{"formula": "LuSeF", "sg": "P4/nmm", "xc": "r²SCAN", "net magnetic moment μ [μ_B/atom]": 0.00}
{"formula": "NaBaRh4As4", "sg": "Cmmm", "xc": "r2SCAN+rVV10, from the optical spectrum", "Drude plasma frequency [eV]": 3.28}
{"formula": "Tl2Au2ThTe4", "sg": "C2/m", "xc": "HSE", "computed lowest direct bandgap [eV]": 0.83}
{"formula": "Y3AsS2", "sg": "I4/mmm", "xc": "r²SCAN", "crystallographic density D_x [g/cm³]": 5.03, "E_hull (compound itself excluded from the hull) [meV atom⁻¹]": 9, "DOS at the Fermi level [per eV per atom]": 0.32}
{"formula": "CuTlIn", "sg": "F-43m", "xc": "PBEsol with the coupling to phonons", "Sommerfeld coefficient [mJ/(mol K²)]": 3.44}
{"formula": "KGe3TaO9", "sg": "P-6c2", "xc": "HSE", "computed lowest direct bandgap [eV]": 5.75}
{"formula": "1T-ZrS2", "experiment": "highest zone-centre phonon = 335 cm⁻¹ (Raman at room temperature)", "xc": "r²SCAN", "remark": "without LO-TO splitting", "maximum zone-center phonon frequency (no LO-TO splitting) [cm^-1]": 327}
{"formula": "Y3In5", "sg": "Cmcm", "xc": "PBEsol, quasi-harmonic to first order", "average linear thermal expansion coefficient from 300 to 1000 K calculated with PBEsol [ppm/K]": 14.8, "average linear thermal expansion coefficient at 300 K (PBEsol) [ppm/K]": 14.4, "Grüneisen γ (PBEsol, 300 K)": 1.69, "PBEsol thermal pressure coefficient at 300 K [MPa/K]": 2.78}
{"formula": "NbN", "sg": "P-62m", "xc": "r²SCAN", "electrical resistivity of a square nanowire 8 nm wide at 300 K (r2SCAN) [μΩ-cm]": 33.6}
{"formula": "Ba2MgCl6", "sg": "P-62m", "experiment": "Ba2MgCl6 (phase not stated): refractive index = 1.718 (at 589 nm, least principal value)", "xc": "r2SCAN, of the electrons alone, at long wavelengths", "double refraction": 0.028, "RI": 1.817}
{"formula": "Zr3Ge2", "sg": "P4/mbm", "xc": "r²SCAN", "cell volume per atom [Å3/atom]": 19.5}
{"formula": "BaSnN2", "sg": "P63/mmc", "xc": "HSE", "computed band gap E_g [eV]": 1.80}
{"formula": "BaSiH2", "sg": "Pnma", "xc": "r²SCAN", "enthalpy of formation [eV atom⁻¹]": -0.42}
{"formula": "Ba2TmTaO6", "sg": "I4/m", "xc": "r²SCAN", "enthalpy of formation [eV atom⁻¹]": -3.53}
{"formula": "K2Ti5C3O4", "sg": "R-3m", "xc": "r²SCAN", "enthalpy of formation [eV atom⁻¹]": -1.96}
{"formula": "NiRhH2", "sg": "R-3m", "xc": "r²SCAN", "enthalpy of formation [eV atom⁻¹]": 0.04}
{"formula": "HgPd2Te3", "sg": "P-3m1", "xc": "r²SCAN", "electrical resistivity due to phonon scattering at 300 K in the direction of highest conductivity, calculated with r²SCAN [μΩ-cm]": 63.36}
{"formula": "Hf3NbTc2Ge3", "sg": "Amm2", "xc": "anisotropic Eliashberg theory in r2SCAN", "r2SCAN superconducting critical temperature from the anisotropic Eliashberg equations [K]": 4.9}
{"formula": "LiBeF3", "sg": "R3c", "xc": "HSE", "computed band gap E_g [eV]": 10.00}
{"formula": "AcPtSn", "sg": "P-62m", "xc": "r²SCAN", "crystallographic density D_x [g/cm³]": 11.62, "E_hull (compound itself excluded from the hull) [meV atom⁻¹]": -31, "cohesive energy per atom [eV atom⁻¹]": 5.24, "DOS at the Fermi level [per eV per atom]": 0.28}
{"formula": "Rb2SnBi2", "sg": "Ibam", "xc": "r2SCAN+rVV10", "enthalpy of formation [eV atom⁻¹]": -0.38}
{"formula": "TaNb2O3", "sg": "P4/mmm", "case": "compare: mixture", "xc": "RPBE", "E_g (RPBE) [eV]": 0.00}
{"formula": "AlP3", "sg": "Im-3", "xc": "r²SCAN", "crystallographic density D_x [g/cm³]": 2.74, "E_hull (compound itself excluded from the hull) [meV atom⁻¹]": 143, "cohesive energy per atom [eV atom⁻¹]": 3.67, "DOS at the Fermi level [per eV per atom]": 0.23}
{"formula": "Pb2SbCl", "sg": "P-6m2", "xc": "r2SCAN+rVV10", "net magnetic moment μ [μ_B/atom]": 0.00}